Simulation summary

Q: What does vdW-DF-C09 give for Lu_Na (q = 0) (site 1 of 2) in rhombohedral Na3LuCl6 in R-3 (periodic cell with 30 atoms)?
A: The computed widest gap in the density of states around E_F is 4.970 eV and the computed occupied-unoccupied gap is 0.000 eV.

Q: What does HSE06+D3(BJ) give for Sn3Pt2S8Se2 in P3m1?
A: The computed widest gap in the density of states around E_F is 0.951 eV and the computed occupied-unoccupied gap is 0.951 eV.

Task: estimate the DFT-PBEsol result for a neutral H vacancy in K2CdAsH in P21/m (30-atom cell) (remark: doubtful: it relaxed to a cell whose proportions differ from the given one's by over 8%).
Answer: computed widest gap in the density of states around E_F 0.382 eV and computed occupied-unoccupied gap 0.223 eV

Q: What does hybrid DFT (HSE06) give for Sc2InN3 in C2/c?
A: The computed widest gap in the density of states around E_F is 2.508 eV and the computed occupied-unoccupied gap is 2.508 eV.

Task: estimate the HSE12s result for Cd-site vanadium in rhombohedral cadmium carbodiimide in R-3m (V doping level: 6.25%).
Answer: computed widest gap in the density of states around E_F 2.839 eV, computed occupied-unoccupied gap 2.839 eV, net μ_spin per cell 3 μB and maximum spin magnetic moment on a single atom 2.679 μB

Q: What does r2SCAN0 give for a neutral S vacancy (site 3 of 8) in HgZn3S4 in Pm (32-atom cell)?
A: The computed widest gap in the density of states around E_F is 2.981 eV and the computed occupied-unoccupied gap is 2.981 eV.

Q: What does hybrid DFT (HSE06) give for Si_Sb (site 3 of 3) in trigonal ScGeSb3Te7 in P3m1 (1 of 9 replaced)?
A: The computed widest gap in the density of states around E_F is 0.288 eV and the computed occupied-unoccupied gap is 0.000 eV.

Q: What does DD-r2SCANH give for vacancy-ordered double perovskite rubidium hexachlorozirconate?
A: The computed widest gap in the density of states around E_F is 6.808 eV and the computed occupied-unoccupied gap is 6.808 eV.

Task: estimate the LC-ωPBE result for Mn_Ge in lonsdaleite germanium (1 of 48 replaced) (remark: doubtful).
Answer: computed widest gap in the density of states around E_F 3.966 eV and computed occupied-unoccupied gap 3.966 eV

Task: estimate the hybrid DFT (HSE06) result for Ru_Ag in monoclinic AgNCO in P2_1/m (1 of 8 replaced).
Answer: computed widest gap in the density of states around E_F 2.264 eV, computed occupied-unoccupied gap 2.264 eV, net μ_spin per cell 3 μB and maximum spin magnetic moment on a single atom 2.119 μB

Q: What does hybrid DFT (HSE06) give for Cu2SiSSe2 in Cmc21?
A: The computed widest gap in the density of states around E_F is 1.918 eV and the computed occupied-unoccupied gap is 1.918 eV.

Q: What does DFT (r2SCAN) give for Rb3Mn2Br7 in I4/mmm (remark: not the ground state)?
A: The computed widest gap in the density of states around E_F is 2.175 eV and the computed occupied-unoccupied gap is 2.175 eV.

Q: What does hybrid DFT (HSE06) give for Va_Tl (q = 0) (site 2 of 3) in triclinic thallium cyanamide in P-1 (periodic cell with 30 atoms)?
A: The computed widest gap in the density of states around E_F is 2.392 eV and the computed occupied-unoccupied gap is 0.000 eV.

Q: What does hybrid DFT (HSE06) give for monoclinic K2ScBiTe4 in P2/m?
A: The computed widest gap in the density of states around E_F is 2.114 eV and the computed occupied-unoccupied gap is 2.114 eV.

In experiments on undoped HfO2 (monoclinic, P21/c), the band gap is 5.7 eV.
Task: estimate the hybrid DFT (HSE06) result for Se substituting for O (3-fold site) in cotunnite HfO2 in Pnma (1 in 16).
Answer: computed widest gap in the density of states around E_F 4.085 eV and computed occupied-unoccupied gap 4.085 eV

In the lab, ZrSiO4 (I41/amd) shows a band gap of 6.5 eV (body-centred tetragonal, approximate experimental value).
Q: What does hybrid DFT (HSE06) give for tetragonal zirconium(IV) silicate in I4_1/amd?
A: The computed widest gap in the density of states around E_F is 6.495 eV and the computed occupied-unoccupied gap is 6.495 eV.

Q: What does r2SCAN+rVV10 give for a neutral P-on-Ga antisite (site 5 of 6) in Ga6AlP6As in R3m (42-atom cell)?
A: The computed widest gap in the density of states around E_F is 0.517 eV and the computed occupied-unoccupied gap is 0.188 eV.

Q: What does LAK give for Sb_Te (next to 2 Cd, 1 Mg and 1 Zn) in monoclinic Mg2CdZnTe4 in Cm (1 of 16 replaced) (remark: doubtful: the moment doesn't fit the electron count, so bands are partly filled on this k-mesh)?
A: The computed widest gap in the density of states around E_F is 1.506 eV and the computed occupied-unoccupied gap is 0.000 eV.

Q: What does DFT (r2SCAN) give for Mg_Li in tetragonal LiBaOH in P4/nmm (1 of 8 replaced)?
A: The computed widest gap in the density of states around E_F is 2.911 eV and the computed occupied-unoccupied gap is 0.000 eV.

When undoped LaScO3 (Pnma) is measured, the band gap is 6.0 eV (onset of optical conductivity).
Task: estimate the DFT-PBEsol result for P_O (5-fold site) in orthorhombic lanthanum scandium oxide in Pnma (P doping level: 4.17%).
Answer: computed widest gap in the density of states around E_F 2.122 eV and computed occupied-unoccupied gap 0.398 eV

Experiment gives undoped C (diamond, Fd-3m) a band gap of 5.47 eV (300 K).
Task: estimate the hybrid DFT (HSE06) result for Be_C in cubic diamond (carbon) (1 of 54 replaced).
Answer: computed widest gap in the density of states around E_F 3.598 eV, computed occupied-unoccupied gap 0.000 eV and maximum spin magnetic moment on a single atom 0.315 μB

Q: What does hybrid DFT (HSE06) give for orthorhombic Cd3Zn2S2Te3 in Imm2?
A: The computed widest gap in the density of states around E_F is 1.537 eV and the computed occupied-unoccupied gap is 1.537 eV.

Q: What does hybrid DFT (HSE06) give for a sheet of W2Mo3S9Se?
A: The computed widest gap in the density of states around E_F is 2.225 eV and the computed occupied-unoccupied gap is 2.225 eV.

Measurements on undoped BaO (rocksalt, Fm-3m) find a band gap of 4.0 eV.
Q: What does DFT-PBEsol give for Si_O in NaCl-type baria (Si doping level: 6.25%) (remark: doubtful)?
A: The computed widest gap in the density of states around E_F is 0.458 eV.

Q: What does HSE06+D3(BJ) give for P_S (site 5 of 6) in trigonal HfZrPtS6 in P3m1 (1 of 24 replaced)?
A: The computed widest gap in the density of states around E_F is 0.673 eV, the computed occupied-unoccupied gap is 0.673 eV, the net μ_spin per cell is 1 μB and the maximum spin magnetic moment on a single atom is 0.290 μB.

Q: What does OFR2 give for W2OF8 in C2/m?
A: The computed widest gap in the density of states around E_F is 4.243 eV and the computed occupied-unoccupied gap is 0.024 eV.

When BaTiO3 (perovskite) is measured, the band gap is 3.2 eV (approximate, undoped).
Q: What does r2SCAN+rVV10 give for rhombohedral barium metatitanate in R3m?
A: The computed widest gap in the density of states around E_F is 2.856 eV and the computed occupied-unoccupied gap is 2.856 eV.

Task: estimate the TM result for O_i (q = 0) in tetragonal ZnAt2 in I-42d (periodic cell with 30 atoms).
Answer: computed widest gap in the density of states around E_F 1.557 eV and computed occupied-unoccupied gap 1.557 eV

Q: What does hybrid DFT (HSE06) give for P substituting for C in TlBC4N4 in C2/c (1 in 16)?
A: The computed widest gap in the density of states around E_F is 2.346 eV, the computed occupied-unoccupied gap is 2.346 eV, the net μ_spin per cell is 1 μB and the maximum spin magnetic moment on a single atom is 0.420 μB.

Task: estimate the r2SCAN+D3(BJ)-ATM result for Ge_P in trigonal Al6N5P in P31m (1 of 6 replaced).
Answer: computed widest gap in the density of states around E_F 2.490 eV and computed occupied-unoccupied gap 0.000 eV

Task: estimate the HSE06+D3(BJ) result for Ge substituting for Sn (next to 5 Se and 1 Te) in Sn2Se3Te in Pm (1 in 8).
Answer: computed widest gap in the density of states around E_F 0.294 eV and computed occupied-unoccupied gap 0.294 eV

Q: What does HISS give for tetragonal magnesium selenate in I-4?
A: The computed widest gap in the density of states around E_F is 7.436 eV and the computed occupied-unoccupied gap is 7.436 eV.